DFT results

Ga$_2$PAs (No. 26), +2.4% [010] uniaxial strain / HSE06@PBE / calculated energy gap: 1.36 eV; vs observed: unstrained Ga2PAs (alloy, F-43m): band gap = 2.0 eV (300 K)
t-HfO$_2$, 15 GPa / GW (G0W0 from PBE) / calculated energy gap: 6.08 eV; vs observed: HfO2 (phase not stated): band gap = 6.0 eV (gate oxide)
MoCrC$_2$ (No. 164) / PBE+SOC / calculated energy gap: 0.00 eV
weberite-type Y$_3$TaO$_7$ (No. 20), -2% [010] uniaxial strain / HSE06@PBE / calculated energy gap: 5.52 eV
Sr$_2$HfFeO$_6$ (No. 225), biaxial ε$_∥$ = +1.6%, (001) plane / PBEsol / calculated energy gap: 0.00 eV
CdSc4Te7 (P-3m1), on the lattice of GeSc4Te7 / PBE0 / calculated energy gap: 1.52 eV
Sb$_4$S$_3$SeTe$_2$, freestanding sheet / HSE06@PBE / calculated energy gap: 1.10 eV
HfZrGe2O8 (I-4m2), -3% biaxial strain in the (001) plane / PBE / calculated energy gap: 4.32 eV
3C-SiC, biaxial ε$_∥$ = -2%, (111) plane / LDA / calculated energy gap: 1.20 eV; vs observed: unstrained SiC (β (cubic, diamond-type), F-43m): band gap = 2.2 eV
SrPbTi2O6 (P4/mmm), +1.2% biaxial strain in the (001) plane / HSE06 / calculated energy gap: 3.25 eV; vs observed: Pb0.5Sr0.5TiO3 (alloy): optical gap = 3.55 eV (film)
PbSnCl$_4$ (No. 166), biaxial ε$_∥$ = -3.6%, (11-20) plane / PBE0@PBE / calculated energy gap: 4.50 eV
ScAlN$_2$ (No. 166), biaxial ε$_∥$ = +1%, (10-10) plane / rev-vdW-DF2 / calculated energy gap: 0.81 eV
KTaO2S (P4mm) / HSE06@PBE / calculated energy gap: 3.56 eV
CsCuBr$_3$ (No. 20) / PBE+D4 / calculated energy gap: 0.28 eV; vs observed: band gap = 1.8 eV (orthorhombic, face-sharing octahedral dimers, powder, 300 K, diffuse reflectance UV-Vis)
trigonal Mg₃SSeTe (P3m1, no. 156) / HSE06 / calculated energy gap: 2.26 eV
CaIrO$_3$ (No. 140) / PBE / calculated energy gap: 0.00 eV; vs observed: CaIrO3 (post-perovskite, Cmcm): band gap = 0.34 eV (resistivity)
In$_4$Al$_2$N$_4$AsP (No. 8) / mBJ / calculated energy gap: 0.16 eV
Co$_3$In$_2$Te$_2$ (No. 166), treated as non-magnetic / PBE / calculated energy gap: 0.00 eV
Si$_6$Ge$_5$Sn (No. 156) / PW91 / calculated energy gap: 0.00 eV
BaAl$_2$SnO$_6$ (No. 121) / mBJ / calculated energy gap: 2.25 eV
NaMg$_4$LaAs$_4$ (No. 10) / PBEsol / calculated energy gap: 0.83 eV
Si$_2$GeSn (No. 156), biaxial ε$_∥$ = -2%, (0001) plane / PW91 / calculated energy gap: 0.00 eV
Ni4GeSi3 (R3), +0.5% biaxial strain in the (0001) plane / PBEsol / calculated energy gap: 0.00 eV
In5AlP4As2 (P3m1), -2% biaxial strain in the (0001) plane / HSE06@PBE / calculated energy gap: 1.11 eV
W$_2$SeO$_9$ (No. 65) / PBE / calculated energy gap: 0.00 eV
BaPb$_2$Sn$_3$O$_9$ (No. 123) / vdW-DF-cx / calculated energy gap: 0.93 eV
MgCdSn$_2$O$_6$ (No. 146) / PBEsol+D3(BJ) / calculated energy gap: 1.71 eV
AlGa$_3$N$_4$ (No. 25) / LDA / calculated energy gap: 1.59 eV; vs observed: AlGa3N4 (alloy, P63mc): band gap = 3.95 eV (film, 106 nm, 300 K, spectroscopic ellipsometry)
Pt3TeSe5 (P3m1) / r2SCAN+rVV10 (remark: doubtful: it relaxed to a cell whose proportions differ from the given one's by over 8%) / calculated energy gap: 0.00 eV
NaCl-type SrS, 1.5 GPa / PBEsol / calculated energy gap: 2.23 eV; vs observed: SrS (rock salt, Fm-3m) at ambient pressure: band gap = 4.3 eV (indirect)
orthorhombic GeS (No. 62), +2% [010] uniaxial strain, lateral dimensions fixed / GW (G0W0 from PBE) / calculated energy gap: 1.61 eV; vs observed: unstrained GeS (Pnma): band gap = 1.65 eV
Ta$_2$O$_5$ (No. 59), biaxial ε$_∥$ = +1%, (100) plane / PBE / calculated energy gap: 2.43 eV; vs observed: unstrained Ta2O5 (phase not stated): band gap = 4.2 eV (300 K)